compound & symmetry & method & bulk modulus B [GPa] & experiment \\
\hline
WSe3 & Pm-3m & DFT-PBE & 77 & - \\
Nb1 O6 Sr2 Ti1 & #225 & MACE-MPA-0 (machine-learned potential) & 169 & - \\
Fe1 Ni3 Zr2 & #166 & EAM (force field) & 162 & - \\
Bi1 S1 Sb1 Te2 & #160 & SevenNet-0+D3(BJ) (machine-learned potential) & 47 & - \\
Al3 As2 P1 & #44 & GFN1-xTB (tight binding) & 68 & - \\
Al1 C2 Ge1 Ta4 & #187 & SevenNet-l3i5 (machine-learned potential) & 179 & - \\
wurtzite InN & P63mc & DFT-PBEsol & 136 & bulk modulus = 126 GPa (wurtzite) \\
β-HgS & F-43m & DFT (LDA) & 67 & HgS (phase not stated): bulk modulus = 68.6 GPa \\
In4GaAl3N8 & P3m1 & PET-OMAD-S (machine-learned potential) & 157 & - \\
ordered Sc0.25Al0.75N & #221 & PET-OMAD-S (machine-learned potential) & 248 & - \\
Br6 Cd1 Ge1 & #146 & PET-OMAD-S+D3(BJ) (machine-learned potential) & 19 & - \\
Cl2 Cu1 Li1 & #123 & PET-MAD-S 1.6 (machine-learned potential) & 51 & - \\
ordered In0.6Al0.4As0.4Sb0.6 & #160 & PET-OMAD-S (machine-learned potential) & 49 & - \\
Ba1 Ir1 O4 Sr1 & #107 & SevenNet-l3i5 (machine-learned potential) & 113 & - \\
platinum (Pt) & - & DFT (LDA) & 318 & bulk modulus = 275.3 GPa \\
Mo3 N4 V1 & #164 & MACE-MPA-0 (machine-learned potential) & 406 & - \\
zinc blende magnesium selenide & - & PET-MAD-S 1.6 (machine-learned potential) & 47 & MgSe (Fm-3m): bulk modulus = 62.8 GPa (powder, energy-dispersive X-ray diffraction under pressure) \\
Ag1 Ga1 O6 Sn2 & #146 & SevenNet-0 (machine-learned potential) & 139 & - \\
ordered Na0.5Li0.5Ta0.5Nb0.5O3 & #146 & DFT (LDA) & 123 & - \\
Cd1 F4 Sn1 & #166 & SevenNet-0 (machine-learned potential) & 85 & - \\
Fe1 Ni1 O6 Si2 & #148 & MACE-MPA-0 (machine-learned potential) & 111 & - \\
Ni5 Pt1 & #12 & EAM (force field) & 202 & - \\
Al1 Cs2 H6 Li1 & #225 & DFT-PBEsol & 28 & - \\
rock salt lead monoselenide & - & DFT-PBE & 48 & bulk modulus = 48.5 GPa \\